Calculations on Cd2HgS2Se [#44] with PET-MAD-S 1.6 (machine-learned potential) yield a lowest ω_opt(Γ) (< 0 if imaginary) of 26.79 1/cm. Calculations on Au6NiBi [P4/mmm] (on the lattice of Pd6NiBi) with OFR2 yield an electronic density of states near the Fermi level (within about 0.2 eV) of 0.354 states/eV per atom. With r2SCAN, we obtain for MgScTa [#107] an electronic density of states near the Fermi level (within about 0.2 eV) of 0.535 states/eV per atom, a mean Fermi speed of 2.762 10⁵ m/s, a Hill shear modulus of 37.57 GPa, a VRH Young's modulus of 97.07 GPa, a C11 of 182.9 GPa and a C12 of 16.10 GPa. With MACE-MPA-0 (machine-learned potential), we obtain for CoPt3Ti3Al [#21] (remark: without LO-TO splitting) a highest optical phonon frequency at Γ of 290 1/cm. Calculations on L12 Fe3Ga (under uniaxial strain of -1% in the [110] direction) with PBEsol+DMFT yield a largest long-lived d-shell local moment in the paramagnetic state of 1.804 Bohr magnetons and a highest instantaneous on-site magnetic moment of the d electrons of 2.335 Bohr magnetons. With MS-PBEl, we obtain for Ba2ScAuO6 [Fm-3m] a harmonic mean of the directional hole effective masses of 3.002 m₀. With r2SCAN, we obtain for L12 CrPd3 [Pm-3m] (+0.8% biaxial strain in the (001) plane) a density ρ of 10.39 g cm⁻³, a mean NN distance of 2.750 Å, a minimum first-shell distance around Cr of 2.750 Å, a distance from chromium to the furthest atom in its first coordination sphere of 2.776 Å and a strain perpendicular to the (001) plane of -1.116 %. With PBEsol, we obtain for Ta2CrCo [#123] an electronic density of states near the Fermi level (within about 0.2 eV) of 0.833 states/eV per atom, a mean Fermi speed of 3.003 10⁵ m/s, a Hill shear modulus of 73.82 GPa, a VRH Young's modulus of 201.1 GPa, a C11 of 385.5 GPa and a C12 of 187.4 GPa. Measurements on unstrained PdF3 (R-3c) find a volume of 12.78 Å³/atom (diffraction). Calculations on PdF3 [#167] (ε_biax = +1.2% in the (10-10) plane) with PET-OMat-S (machine-learned potential) yield an atomic volume of 14 Å3/atom. Calculations on KNaMnCl6 [#149] with r2SCAN (remark: doubtful) yield a c-axis length of 6.512 Å. With LAK, we obtain for NbCu3 [#225] a R(589 nm) of 53.82 %, a n at 589 nm of 2.669, a k at 589 nm of 3.108, a n at 193 nm of 1.733 and a k at 193 nm of 2.054. With PET-OMAD-S (machine-learned potential), we obtain for BaIn4Sb2 [#12] (remark: without LO-TO splitting) a highest optical phonon frequency at Γ of 150 1/cm. Calculations on Al3GaBP5 [#8] (under uniaxial strain of -1% in the [001] direction) with HSE06 yield a computed minimum vertical band gap of 1.779 eV, an E(ε) − E(0) of 0.710 meV/atom and a uniaxial stress σ (positive in tension) of -1.207 GPa. Calculations on Rh3Ni2Cu [#156] with PET-OMat-S (machine-learned potential) (remark: without LO-TO splitting) yield a highest optical phonon frequency at Γ of 259 1/cm. Calculations on C7H8Te [#4] with rVV10 yield an atomic volume of 11 Å3/atom. Calculations on CoSnNi6 [P4/mmm] with rSCAN yield a net magnetization of 0.6 μB/atom. With r2SCAN+rVV10, we obtain for L12 PdCu3 [#221] (under uniaxial strain of -0.75% in the [110] direction) (remark: doubtful: the k-mesh, or the interpolation on it, may be too coarse) an electronic density of states near the Fermi level (within about 0.2 eV) of 0.362 states/eV per atom and a mean Fermi speed of 7.274 10⁵ m/s. Calculations on YMnOTe2 [#12] with PBEsol yield a formation enthalpy of -1.5 eV/atom. With M05, we obtain for C6H10Cl4N4Pt [P-1] a computed minimum vertical band gap of 5.299 eV. Measurements on CdSnAs2 (I-42d) find a formation enthalpy of -60.7 kJ/mol, or -0.157 eV/atom. Calculations on chalcopyrite CdSnAs2 [#122] with TPSS (remark: doubtful: it includes the strain energy of another functional's geometry) yield a formation enthalpy of -0.1 eV/atom. Calculations on TaNb2WTe8 [#187] with r2SCAN-L yield an electronic density of states near the Fermi level (within about 0.4 eV) of 0.618 states/eV per atom. Calculations on BaHOI [#186] with PBEsol yield a CBM effective mass of 0.33 m₀. With r2SCAN, we obtain for Sc4Po3Te [#221] a VRH Poisson's ratio of 0.320, a polycrystalline longitudinal sound velocity of 3.616 km/s, a S-wave velocity of the polycrystalline material of 1.862 km/s and a Debye temperature (elastic) of 206.0 K. With SCAN, we obtain for GeSe [#194] (ε_biax = -1.2% in the (10-10) plane) an electronic density of states near the Fermi level (within about 0.2 eV) of 0.159 states/eV per atom and a mean Fermi speed of 4.211 10⁵ m/s. Calculations on MgTe [F-43m] (at 4.5 GPa) with MGGAC yield a harmonic mean of the directional hole effective masses of 0.525 m₀. With PBEsol, we obtain for ZrScFe7 [#8] an electronic density of states near the Fermi level (within about 0.2 eV) of 0.831 states/eV per atom, a spin polarization ratio near the Fermi energy of -6.00 % and a maximum spin magnetic moment on a single atom of 2.182 Bohr magnetons. With SevenNet-0 (machine-learned potential), we obtain for SnMoTe4 [#8] (remark: doubtful: it includes the strain energy of another functional's geometry) a formation enthalpy of -0.2 eV/atom. Calculations on CuAl2S3I [#8] with PBEsol yield an atomic volume of 22 Å3/atom. With LDA, we obtain for TaCuAgAl [#216] (remark: doubtful) an electronic density of states near the Fermi level (within about 0.2 eV) of 0.692 states/eV per atom and a mean Fermi speed of 3.389 10⁵ m/s. Calculations on Fe3CoPd4 [#12] with MACE-MPA-0 (machine-learned potential) yield a Hill shear modulus of 77.86 GPa, a VRH Young's modulus of 203.0 GPa, a VRH Poisson's ratio of 0.303, a polycrystalline longitudinal sound velocity of 5.328 km/s, a S-wave velocity of the polycrystalline material of 2.830 km/s and a Debye temperature (elastic) of 391.4 K. Calculations on ordered MgS0.25Se0.5Te0.25 [#39] with r2SCAN (remark: doubtful) yield a harmonic mean of the directional hole effective masses of 0.690 m₀. With LAK, we obtain for LiFeI4 [P2/m] (no spin) an electronic density of states near the Fermi level (within about 0.4 eV) of 1.155 states/eV per atom.